Calculated properties

Crystal	Symmetry	System	Theory	Remark	Heat of formation [eV/atom]	measured
Ga3BN2P2	P3m1	-	LAK	-	-0.4	-
Mg3LiHg2	P4/mmm	-	PET-OMat-S (machine-learned potential)	-	-0.2	-
Mg2C3	Pnnm	-	revTPSS	-	0.0	formation enthalpy 79.5 kJ/mol (quoted from the NIST-JANAF tables)
ZrTi5AlSb2	Amm2	-	HSE06 hybrid DFT	-	-0.5	-
SbB2NAs2	Imm2	-	GAM	-	0.4	-
Ta3V2CN4	P3m1	-	DFT (PBEsol)	-	-1.1	-
SiPd2	I4/mmm	-	r2SCAN meta-GGA	-	-0.5	SiPd2 (P-62m): formation enthalpy -240.2 kJ/mol
LaFe2CoC	P4/mmm	-	r2SCAN meta-GGA	-	0.3	-
CdSe	Cmcm	-	rev-vdW-DF2	-	-0.4	CdSe (α, P63mc): formation enthalpy -143.1 kJ/mol, or -0.74157 eV/atom (298 K)
FePSe	Immm	-	DFT (PBEsol)	-	-0.2	-
Ba3P2O2Te6	P-3m1	-	r2SCAN meta-GGA	-	-1.4	-
BaSrAl2F10	Imm2	-	r2SCAN meta-GGA	-	-3.9	-
Nb8Ru3Cu5	P4mm	-	HSE06 hybrid DFT	-	0.0	-
Sc2N	P63mc	-	DFT (PBEsol)	-	-1.4	-
Ru4Ga	I4/m	-	r2SCAN meta-GGA	doubtful: it includes the strain energy of another functional's geometry	0.0	-
MnCo2Pt5	Cmmm	-	DFT-LDA	doubtful: it includes the strain energy of another functional's geometry	0.0	-
IrAuS4	P2/m	-	r2SCAN meta-GGA	-	-0.4	-
In2Ga2B4AsP7	P1	P1 atomic arrangement with 26% mixed pairs	r2SCAN meta-GGA	doubtful: a label or description may not fit the structure that was computed	-0.2	-
C8O4Se2	Pca21	-	HSE06+D3(BJ)	doubtful: it includes the strain energy of another functional's geometry	0.0	-
Zn2SeO	P-4m2	-	r2SCAN meta-GGA	-	-1.1	-
FePt2Pd6	C2/m	-	HSE06 hybrid DFT	doubtful: it includes the strain energy of another functional's geometry	-0.2	-
Hf8Ru3Pd	P4/mmm	-	HSE06 hybrid DFT	-	-0.6	-
Mg2AgAl	P63/mmc	-	HSE06 hybrid DFT	doubtful: it includes the strain energy of another functional's geometry	-0.1	-
Nb2MnFeIr2Al2	P-4m2	-	HSE06 hybrid DFT	doubtful: the cell isn't fully relaxed	-0.5	-